When WO3 (P6/mmm) is measured, the volume is 14.99 Å³/atom (diffraction). We ran SevenNet-0 (machine-learned potential) on h-WO3 (space group P6/mmm, No. 191) and found that its cell volume per atom is 15.7 Å^3/atom.